DFT results

Within PET-OMAD-S (machine-learned potential), ZrTiSi2 (Pmmn) (remark: without LO-TO splitting) is found to have a highest phonon wavenumber at q = 0 (without LO–TO splitting) of 398 cm-1.
Within PET-OMAD-S (machine-learned potential), ZrAl2BaO6 (R32, #155) (at a pressure of 2 GPa) (remark: without LO-TO splitting) is found to have a highest phonon wavenumber at q = 0 (without LO–TO splitting) of 755 cm-1.
Within r2SCAN meta-GGA, SnHfO4 (P4/mmm, #123) (remark: without LO-TO splitting) is found to have a highest phonon wavenumber at q = 0 (without LO–TO splitting) of 682 cm-1.
Within DFT-LDA, a sheet of ZrS2 (on the lattice of SnS2) (remark: without LO-TO splitting) is found to have a highest phonon wavenumber at q = 0 (without LO–TO splitting) of 343 cm-1.
EuMg (Pm-3m, #221) was studied in GGA-PBE (remark: without LO-TO splitting), where its highest phonon wavenumber at q = 0 (without LO–TO splitting) equals 179 cm-1.
Within GGA-PBEsol, C15 Al2Sc (Fd-3m, #227) (at a pressure of 2.5 GPa) (remark: without LO-TO splitting) is found to have a highest phonon wavenumber at q = 0 (without LO–TO splitting) of 494 cm-1.
Be3Cd3SSe5 (P3m1, #156) was studied in PET-OMAD-S (machine-learned potential) (remark: without LO-TO splitting), where its highest phonon wavenumber at q = 0 (without LO–TO splitting) equals 586 cm-1.
HfBe12 (I4/mmm, #139) was studied in PET-OMat-S (machine-learned potential) (remark: without LO-TO splitting), where its highest phonon wavenumber at q = 0 (without LO–TO splitting) equals 801 cm-1.
Cd3HgS3Se (P3m1, #156) was studied in Stillinger-Weber (force field) (remark: without LO-TO splitting), where its highest phonon wavenumber at q = 0 (without LO–TO splitting) equals 368 cm-1.
ZrSi5N8 (R-3m, #166) was studied in GFN1-xTB (tight binding) (remark: without LO-TO splitting), where its highest phonon wavenumber at q = 0 (without LO–TO splitting) equals 756 cm-1.
Within GFN1-xTB (tight binding), anti-CdI2-type Ti2O (remark: without LO-TO splitting) is found to have a highest phonon wavenumber at q = 0 (without LO–TO splitting) of 345 cm-1.
Within GGA-PBE, SiGe (P1, #1) (remark: without LO-TO splitting) is found to have a highest phonon wavenumber at q = 0 (without LO–TO splitting) of 431 cm-1. In the lab, Si0.5Ge0.5 (diamond-type random alloy, Fd-3m) shows a highest zone-centre phonon of 490 cm⁻¹ (film, 300 K, Raman scattering).
Within DFT-LDA, HgZnSe2 (P3m1) (on the lattice of HgZnS2) (remark: without LO-TO splitting) is found to have a highest phonon wavenumber at q = 0 (without LO–TO splitting) of 279 cm-1.
Zn3V (Pm-3m, #221) was studied in GGA-PBE (remark: without LO-TO splitting), where its highest phonon wavenumber at q = 0 (without LO–TO splitting) equals 260 cm-1.
Within r2SCAN meta-GGA, ZnMg (P-6m2, #187) (+1.5% biaxial strain parallel to (0001)) (remark: without LO-TO splitting) is found to have a highest phonon wavenumber at q = 0 (without LO–TO splitting) of 259 cm-1.
Ta2Mg4Se9 (P-3c1, #165) was studied in SevenNet-0 (machine-learned potential) (remark: without LO-TO splitting), where its highest phonon wavenumber at q = 0 (without LO–TO splitting) equals 234 cm-1.